[r2SCAN+rVV10] SnPt2Se6 (P-3m1, No. 164), at 8 GPa: calculated band gap = 0.00 eV
[SevenNet-l3i5 (machine-learned potential)] Sc2TaAsO8 (Cmmm, No. 65): E_form = -2.61 eV/atom
[r2SCAN] zinc-blende InP (F-43m): V/N = 25.8 Å³/atom; vs experimental value: volume 25.03 Å³/atom (diffraction)
[r2SCAN] TiFe4Au (F-43m) (remark: doubtful; without LO-TO splitting): maximum zone-center phonon frequency (no LO-TO splitting) = 407 cm⁻¹
[PBEsol] Co2In3 (P-3m1, No. 164): min. optical phonon freq. at Γ (imag. as negative) = 114.3 cm⁻¹
[PBEsol] RbFeSe2 (I-4m2) (remark: not the ground state; without LO-TO splitting): maximum zone-center phonon frequency (no LO-TO splitting) = 317 cm⁻¹
[HSE06] In3GaP3As (Pm, No. 6), (001) in-plane biaxial strain of -0.75%: cell parameter a = 5.801 Å, unit-cell parameter b = 4.092 Å, cell length c = 8.317 Å, theoretical density = 4.896 g/cc, avg. NN distance rNN = 2.470 Å, d_min(In–first shell) = 2.532 Å
[r2SCAN] Hf6PtAl2 (P-62m), at 2 GPa: volumetric change = -1.487 %